Calculated properties

orthorhombic SrMn5As3 [Cmcm] / PBE / max. atomic spin moment m_s: 2.290 μ_B
hexagonal Na6CSe [P-6m2] / PBEsol / crystallographic density D_x: 2.125 g cm⁻³ / mean nearest-neighbour distance: 2.658 angstrom / cell length a: 4.862 angstrom / cell parameter along the c axis: 8.741 angstrom / Na-site bond distance averaged over the first neighbor shell: 2.865 angstrom
orthorhombic cadmium antimonide [Pbca] / LDA (remark: doubtful: the gap is so narrow that the bands may be crossed or inverted) / calculated VBM–CBM gap: 0.02 eV [measured: band gap 0.45 eV (298 K)]
orthorhombic LiNb2VO8 [Pmmn] / r²SCAN / max. atomic spin moment m_s: 0.000 μ_B
trigonal Ga2TeSe [P3m1] / PBE+D3(BJ) / cell volume per atom: 27.2 Å³/atom
Sc4InN5 [C2/m], -2% uniaxial strain along [100] / PBE / cell volume per atom: 11.7 Å³/atom
tetragonal SiS2 [I-42d] / SevenNet-l3i5 (machine-learned potential) / min. optical phonon freq. at Γ (imag. as negative): 104.1 cm-1
VTa2NbS8 [Pmmm], -2% biaxial strain in the (001) plane / PBEsol / cell volume per atom: 18.5 Å³/atom
orthorhombic ZrTi4N5 [Immm], biaxially strained by +2% in the (001) plane / GFN1-xTB (tight binding) / cell volume per atom: 9.6 Å³/atom
tetragonal sodium niobate [P4mm] / PBEsol / cell volume per atom: 12.4 Å³/atom [measured: NaNbO3 (Pbcm): volume 11.88 Å³/atom (diffraction)]
LaRu4P12 [Im-3], -0.5% uniaxial strain along [001] / r2SCAN+D3(BJ)-ATM / mean density of states in a window of roughly ±0.4 eV centred on E_F: 0.196 states/eV per atom / strain energy: 0.300 meV/atom / stress along the uniaxial loading direction (positive for tension): -1.310 GPa
monoclinic Be2MgZn2O5 [Cm], under biaxial strain of +3% in the (001) plane, other dimensions fixed / PBEsol (remark: doubtful) / hole effective mass (harmonic mean over directions): 1.757 m0
monoclinic sodium tetrahydroxyborate [P21/c], at 2 GPa / PBE+D3(BJ) / cell volume per atom: 8.1 Å³/atom [measured: NaH4BO4 (P21/c) at ambient pressure: volume 8.88 Å³/atom (diffraction)]
BiSbSe3 [Cc], +1% biaxial strain in the (100) plane / WC / strain energy: 1.195 meV/atom / average in-plane stress (σ_xx + σ_yy)/2 (tensile > 0): 0.723 GPa
rhombohedral InGa3O6 [R3], biaxially strained by +1.2% in the (0001) plane / PBEsol / calculated smallest direct gap: 2.115 eV [measured: In0.5Ga1.5O3 (alloy, monoclinic beta-Ga2O3 type (dominant), C2/m): band gap 4.55 eV (film)]
tetragonal Sr2ZrTiO6 [I4/m], uniaxially strained by -1% along [001] / PBEsol (remark: without LO-TO splitting) / highest-frequency Γ mode without LO–TO splitting: 818 cm-1